Formula & Symmetry & System & Method & Remark & Maximum zone-center phonon frequency (no LO-TO splitting) [1/cm] & observed \\
\hline
sphalerite (zinc monosulfide) & - & at a pressure of 2.5 GPa & DFT-PBEsol & without LO-TO splitting & 294 & ZnS (F-43m) at ambient pressure: highest zone-centre phonon 278 cm⁻¹ (at 16 K, by Raman scattering) \\
cubic tripotassium bismuthide & - & at a pressure of 0.5 GPa & DFT-PBEsol & without LO-TO splitting & 116 & - \\
AlBNP & P3m1 & - & DFT-PBEsol & without LO-TO splitting & 852 & - \\